Calculated properties

1. Ru2Co2PtNi (P4/mmm): r2SCAN volume per atom 13 A^3/atom
2. ZnPbTe2 (P-4m2): HSE06 volume per atom 37 A^3/atom
3. antiperovskite Mg3NAs (Pm-3m), at p = 5 GPa: HSE06 volume per atom 14 A^3/atom
4. CaO2 (Immm): LDA volume per atom 12 A^3/atom
5. Mg2CdHgZn2Te6 (P2), (001)-plane biaxial strain: +2.4%: r2SCAN volume per atom 30 A^3/atom
6. Zr2Ta2Pt (I4/mmm): PBEsol volume per atom 19 A^3/atom
7. NaBa4CuC2O10 (I-42m), at p = 6 GPa: PET-OMAD-S (machine-learned potential) volume per atom 13 A^3/atom
8. Zr3PdZn2 (P4/mmm): MACE-MPA-0 (machine-learned potential) volume per atom 19 A^3/atom
9. PtCoCuAl2 (Cm): EAM (force field) volume per atom 15 A^3/atom
10. Ga3NPSb (P3m1): PET-OMat-S (machine-learned potential) volume per atom 20 A^3/atom
11. SnPtS2Se2 (P-3m1), (0001)-plane biaxial strain: -1%: rVV10 volume per atom 23 A^3/atom
12. Zr4RhCu (Cmmm): r2SCAN+SOC volume per atom 19 A^3/atom
13. CoGa2Al6 (P-62m): BEEF-vdW volume per atom 16 A^3/atom
14. SbSO (I4/mmm): LDA volume per atom 17 A^3/atom
15. MgIn2Te4 (P-42m): BLYP volume per atom 40 A^3/atom
16. VPd2Ni2 (C2/m): PET-OMat-S (machine-learned potential) volume per atom 13 A^3/atom
17. CdI2-type vanadium ditelluride, (0001)-plane biaxial strain: -3%: r2SCAN+D3(BJ) volume per atom 26 A^3/atom; vs experiment: unstrained VTe2 (C2/m): volume = 24.47 Å³/atom (diffraction)
18. YPt3P (P4mm), -1% biaxial strain in the (001) plane: HSE06 volume per atom 17 A^3/atom
19. CN2OS2 (P212121), at 2 GPa: r2SCAN+D3(BJ) volume per atom 15 A^3/atom
20. Rb2ZnCdOSe2 (Cm): r2SCAN volume per atom 26 A^3/atom
21. WMoIrRh (Pmmm): PET-OMat-S (machine-learned potential) volume per atom 15 A^3/atom
22. MnC2N2SeS (Cm): LDA (remark: not the ground state) volume per atom 17 A^3/atom
23. Ca4ClF7 (Pm): WC volume per atom 15 A^3/atom
24. AlBiS2 (P2/c): OFR2 volume per atom 22 A^3/atom
25. CuAl2-type Zr2Ni, +1.5% [110] uniaxial strain: PBEsol volume per atom 18 A^3/atom; vs experiment: unstrained Zr2Ni (I4/mcm): volume = 18.32 Å³/atom (diffraction)
26. Sr3Al2As4 (C2/c), (100)-plane biaxial strain: +0.75%: PET-OMat-S (machine-learned potential) volume per atom 28 A^3/atom
27. Hf3Se3S2Te (P1): rVV10 volume per atom 26 A^3/atom
28. cristobalite-type aluminium phosphate (I-4), (001)-plane biaxial strain: -2%: PBEsol volume per atom 15 A^3/atom; vs experiment: unstrained AlPO4 (P3221): volume = 12.88 Å³/atom (298 K, diffraction)
29. LaNi2PC (Cmcm): HSE06 volume per atom 14 A^3/atom
30. NaTbO2 (I41/amd): HISS volume per atom 14 A^3/atom
31. MgAgAl4 (C2/m), (001)-plane biaxial strain: +0.8%: vdW-DF volume per atom 19 A^3/atom
32. Cd5Hg3S8 (P3m1), -3% biaxial strain in the (0001) plane: r2SCAN+D3(BJ)-ATM+SOC volume per atom 24 A^3/atom